First-principles data

Calculations on SnPb<sub>2</sub>SeTe<sub>2</sub> in P-3m1, no. 164 (-1.2% uniaxial strain along [11-20]) with PBEsol yield an atomic volume of 30.8 Å^3/atom.

With r2SCAN, we obtain for NaAgO in I4/mmm, no. 139 (started as I-4m2) an atomic volume of 17.0 Å^3/atom. As measured, it has a volume of 17.43 Å³/atom (diffraction).

Calculations on LiY3Pd2Zn2 in R-3m with revPBE yield an atomic volume of 23.3 Å^3/atom.

With SevenNet-l3i5 (machine-learned potential), we obtain for AlSbO<sub>4</sub> (aluminum antimonate) in P6<sub>3</sub>mc, no. 186 an atomic volume of 23.9 Å^3/atom.

With PBEsol, we obtain for T2-Ta<sub>5</sub>B<sub>2</sub>Si in I4/mcm, no. 140 an atomic volume of 13.8 Å^3/atom.

With MACE-MPA-0 (machine-learned potential), we obtain for Nb2AsP in Pc (-0.75% uniaxial strain along [001]) an atomic volume of 16.4 Å^3/atom.

With PBEsol+D3, we obtain for anti-K2NiF4-type Ba<sub>4</sub>As<sub>2</sub>O an atomic volume of 31.7 Å^3/atom.

Calculations on C15 NbCo<sub>2</sub> with PBEsol (remark: doubtful) yield an atomic volume of 12.2 Å^3/atom. In the lab, it shows a volume of 12.95 Å³/atom (diffraction).

With PET-OMAD-S (machine-learned potential), we obtain for 4H-Ge in P63/mmc (-2% biaxial strain in the (0001) plane) an atomic volume of 22.1 Å^3/atom. Measurements on unstrained Ge (Fd-3m) find a volume of 22.63 Å³/atom (298 K, diffraction).

With PBEsol, we obtain for YScSi<sub>2</sub>O<sub>7</sub> in C2, no. 5 an atomic volume of 12.1 Å^3/atom.

With r2SCAN, we obtain for In<sub>2</sub>GaAlS<sub>6</sub> in Cm, no. 8 an atomic volume of 21.2 Å^3/atom.

With MACE-MPA-0 (machine-learned potential), we obtain for corundum vanadium sesquioxide in R-3c, no. 167 (-1% biaxial strain in the (10-10) plane) an atomic volume of 10.6 Å^3/atom. Measurements on unstrained V2O3 (R-3c) find a volume of 9.91 Å³/atom (diffraction).

With PBE, we obtain for Li<sub>4</sub>ZrS<sub>3</sub>O in Cmc2<sub>1</sub>, no. 36 (-0.8% uniaxial strain along [100]) an atomic volume of 17.7 Å^3/atom.

With PBE, we obtain for InGaPSb in R3m, no. 160 (-0.8% uniaxial strain along [0001]) an atomic volume of 28.3 Å^3/atom.

With PET-OMat-S (machine-learned potential), we obtain for MoTiSr2O6 in I4/m an atomic volume of 12.7 Å^3/atom.

Calculations on WMoO<sub>6</sub> in Imma, no. 74 (+1% uniaxial strain along [010]) with PBEsol yield an atomic volume of 14.0 Å^3/atom.